At the DFT-PBEsol level, LiSrSb [P-6m2] shows an elastic constant C13 of 9.47 GPa, an elastic constant C33 of 72.35 GPa, an elastic constant C44 of 16.18 GPa, a ν_H of 0.215, a polycrystalline longitudinal elastic wave velocity v_l of 3.930 km s⁻¹ and a v_t (polycrystal) of 2.369 km s⁻¹. At the hybrid DFT (HSE06) level, tetragonal BrCdCl2K [P4/mmm, no. 123] shows a cell volume per atom of 30 A^3/atom. According to DFT (r2SCAN), triclinic AgCl3F3SnTl [P1, no. 1] has a cell volume per atom of 24 A^3/atom. According to DFT (LDA), orthorhombic As2Ga2In3P3 [Imm2, no. 44] (+2% biaxial strain in the (001) plane) has a calculated bandgap energy of 0.3 eV. At the DFT (r2SCAN) level, monoclinic intermetallic Ba4Pt [P2/m, no. 10] (remark: without LO-TO splitting) shows a top zone-centre optical mode of 104 cm^-1. At the PBEsol+D3(BJ) level, orthorhombic Ag2C3Cs2Si [Pmm2, no. 25] (remark: doubtful: it relaxed to a cell whose proportions differ from the given one's by over 8%) shows an enthalpy of formation of 0.7 eV/atom. According to DFT-PBEsol, tetragonal intermetallic MoCo4 [I4/m, no. 87] has a DOS within ~0.2 eV of E_F of 1.302 states/eV per atom, a spin polarisation in the vicinity of the Fermi level of -21.25 %, an arithmetic mean of the Voigt and Reuss shear moduli of 120.1 GPa, a VRH Young's modulus of 310.6 GPa, an elastic constant C11 of 375.4 GPa and an elastic constant C12 of 158.5 GPa. At the DFT (LDA) level, tetragonal AgCuGeHgSe4 [I-4, no. 82] (-1% biaxial strain in the (100) plane) shows a cell volume per atom of 24 A^3/atom. At the DFT-PBEsol level, La3MoO6 [R-3] (remark: not the ground state) shows a total magnetic moment per atom of 0.3 μ_B/atom. According to DFT-PBEsol, tetragonal beryllium sulfide (BeS) [P42/mnm, no. 136] has a lowest optical-branch frequency at the BZ center (negative for an imaginary mode) of 67.37 cm^-1, a mean phonon thermal conductivity κ_ph at a temperature of 300 K of 71.57 W/(m·K), a κ_L (⊥ c, 300 K) of 56.16 W/(m·K), a c-axis lattice thermal conductivity at room temperature of 102.4 W/(m·K) and an average κ_L at room temperature (isotopically pure) of 75.26 W/(m·K). At the HSE03 level, cubic intermetallic TiNi2In [Fm-3m, no. 225] shows a DOS within ~0.2 eV of E_F of 0.656 states/eV per atom and an average band velocity magnitude at E_F of 3.804 10⁵ m/s. According to DFT-PBEsol, trigonal ordered Cd0.625Hg0.375S [P3m1, no. 156] (-2% biaxial strain in the (0001) plane) (remark: without LO-TO splitting) has a top zone-centre optical mode of 302 cm^-1. At the DFT (r2SCAN) level, tetragonal intermetallic IrCu8 [I4/mmm, no. 139] (+1.5% uniaxial strain along [110], other dimensions held) shows a DOS within ~0.2 eV of E_F of 0.440 states/eV per atom, a strain energy E_s of 1.836 meV per atom and an axial stress under uniaxial loading (tensile positive) of 3.151 GPa. At the hybrid DFT (HSE06) level, monoclinic sodium actinium yttrium selenide (Na2AcYSe4) [P2/m, no. 10] shows a calculated bandgap energy of 2.9 eV. According to SevenNet-0+D3(BJ) (machine-learned potential), monoclinic Cl4F2SrZn2 [C2/m, no. 12] has a cell volume per atom of 21 A^3/atom. According to DFT-PBEsol, body-centered cubic Ta has a cell volume per atom of 18 A^3/atom. In the lab, it shows a volume of 18.06 Å³/atom (diffraction). At the SevenNet-l3i5 (machine-learned potential) level, γ-CuTi (+1.5% biaxial strain in the (110) plane) shows a cell volume per atom of 15 A^3/atom. As measured, unstrained CuTi (P4/nmm) has a volume of 14.22 Å³/atom (diffraction). At the hybrid DFT (HSE06) level, hexagonal GeSc2Te [P63/mmc, no. 194] shows a bulk elastic modulus of 74 GPa. At the DFT (r2SCAN) level, monoclinic HIK2Se [P21/m, no. 11] shows a static ε_r of 5. At the DFT-PBEsol level, hexagonal intermetallic LiBaBi [P-6m2, no. 187] shows an enthalpy of formation of -0.8 eV/atom. According to PET-OMat-S+D3(BJ) (machine-learned potential), rhombohedral titanium fluoride (TiF2) [R3m, no. 160] has a lowest optical-branch frequency at the BZ center (negative for an imaginary mode) of 304.9 cm^-1. At the MACE-MPA-0 (machine-learned potential) level, BaLaCuO4 [I4mm] (+2% biaxial strain in the (001) plane) (remark: without LO-TO splitting) shows a top zone-centre optical mode of 488 cm^-1. According to DFT (r2SCAN), orthorhombic Cs2I2KNaO [Immm, no. 71] (+1.2% biaxial strain in the (001) plane) has a lowest optical-branch frequency at the BZ center (negative for an imaginary mode) of 23.96 cm^-1, an orientationally averaged electronic relative permittivity ε_r,∞ of 2.947 and a directionally averaged long-wavelength refractive index of 1.717. According to DFT-PBEsol, Fe3SnAl2 [P4/mmm] has a v_t (polycrystal) of 3.704 km s⁻¹ and a θ_D from elastic constants of 528.2 K. At the HSE06+D3(BJ) level, monoclinic ordered AlSe0.5S0.5 [Cm, no. 8] shows a calculated smallest valence-to-conduction band gap at the same k-point of 3.088 eV and a direction-averaged hole mass m_h (harmonic mean) of 0.490 mₑ. At the BEEF-vdW level, TiAlC2 [P4/mmm] (remark: without LO-TO splitting) shows a top zone-centre optical mode of 590 cm^-1. At the DFT (r2SCAN) level, orthorhombic yttrium nickel boride (YNiB2) [Amm2, no. 38] (remark: without LO-TO splitting) shows a top zone-centre optical mode of 1021 cm^-1. According to MS1, monoclinic cobalt rhodium silver telluride (CoRhAg2Te8) [C2/m, no. 12] has a DOS within ~0.4 eV of E_F of 0.359 states/eV per atom. According to DFT-PBEsol, orthorhombic CNTi2 [Pnnm, no. 58] has an electrical resistivity at 300 K of 51 micro-ohm cm. According to PET-OMAD-S (machine-learned potential), orthorhombic indium aluminum phosphide (InAl2P3) [Imm2, no. 44] has a bulk elastic modulus of 76 GPa. According to DFT (r2SCAN), cubic intermetallic TaCr2 [Fd-3m, no. 227] (-2% uniaxial strain along [111]) has a cell volume per atom of 14 A^3/atom. When unstrained TaCr2 (P63/mmc) is measured, the volume is 14.11 Å³/atom (diffraction). According to r²SCAN+rVV10, orthorhombic tin telluride (SnTe) [Pnma, no. 62] (at 1 GPa) (remark: doubtful: the gap is so narrow that the bands may be crossed or inverted) has a calculated smallest valence-to-conduction band gap at the same k-point of 0.648 eV. When SnTe (NaCl type, Fm-3m) at ambient pressure is measured, the band gap is 0.18 eV (at L).